{"compound": "VCaP₂Se₆", "space_group": "#146", "method": "r²SCAN+rVV10", "calculated smallest valence-to-conduction band separation at the same k-point [eV]": 1.54}
{"compound": "Li₂GeO₃", "space_group": "#36", "method": "HSE06", "calculated smallest valence-to-conduction band separation at the same k-point [eV]": 5.72, "measured": "optical gap 6.0 eV"}
{"compound": "H₃OYF₄", "space_group": "#9", "method": "PBE", "calculated smallest valence-to-conduction band separation at the same k-point [eV]": 7.01}
{"compound": "Al₃AgTe₅", "space_group": "#9", "method": "HSE06", "calculated smallest valence-to-conduction band separation at the same k-point [eV]": 2.22}
{"compound": "P₃N₃Br₈", "space_group": "#8", "method": "r²SCAN+D4", "calculated smallest valence-to-conduction band separation at the same k-point [eV]": 2.83}
{"compound": "Mn₃MgCu₂O₈", "space_group": "#166", "method": "r²SCAN+rVV10", "calculated smallest valence-to-conduction band separation at the same k-point [eV]": 0.51}
{"compound": "Sn₂BeBaS₆", "space_group": "#1", "method": "HSE06", "calculated smallest valence-to-conduction band separation at the same k-point [eV]": 3.00}
{"compound": "Re₂Sr₃O₇", "space_group": "#139", "method": "r²SCAN+rVV10", "calculated smallest valence-to-conduction band separation at the same k-point [eV]": 1.60}
{"compound": "Al₂SiO₅", "space_group": "#2", "method": "HSE06", "calculated smallest valence-to-conduction band separation at the same k-point [eV]": 6.86, "measured": "Al2SiO5 (Pnma): band gap 9.1 eV (single crystal, XPS valence edge plus core-level electron energy loss onset)"}
{"compound": "ZnNa₂Se₂", "space_group": "#72", "method": "HSE06", "calculated smallest valence-to-conduction band separation at the same k-point [eV]": 2.88, "measured": "band gap 2.9 eV (powder, diffuse reflectance)"}
{"compound": "NbCu₃Se₄", "space_group": "#121", "method": "HSE06", "calculated smallest valence-to-conduction band separation at the same k-point [eV]": 1.22, "ρ_calc [g/cm3]": 5.57, "energy above the lowest-energy combination of other phases [meV atom⁻¹]": 178, "measured": "NbCu3Se4 (P-43m): smallest direct gap 2.45 eV (powder, optical absorption)"}
{"compound": "CaSnB₂O₆", "space_group": "#148", "method": "r2SCAN", "calculated smallest valence-to-conduction band separation at the same k-point [eV]": 5.09}
{"compound": "ThBeF₆", "space_group": "#82", "method": "PBE0", "calculated smallest valence-to-conduction band separation at the same k-point [eV]": 9.91, "ρ_calc [g/cm3]": 4.74}
{"compound": "NbSm₆Na₉O₁₆", "space_group": "#10", "method": "HSE06", "remark": "4f levels left out", "calculated smallest valence-to-conduction band separation at the same k-point [eV]": 5.32}
{"compound": "α-eucryptite (AlLiSiO₄)", "method": "HSE06", "calculated smallest valence-to-conduction band separation at the same k-point [eV]": 7.13, "ρ_calc [g/cm3]": 2.66, "energy above the lowest-energy combination of other phases [meV atom⁻¹]": -21, "measured": "AlLiSiO4 (eucryptite): density 2.67 g/cm³ (specific gravity)"}
{"compound": "NaCsO", "space_group": "#166", "method": "vdW-DF3-opt2", "calculated smallest valence-to-conduction band separation at the same k-point [eV]": 1.51}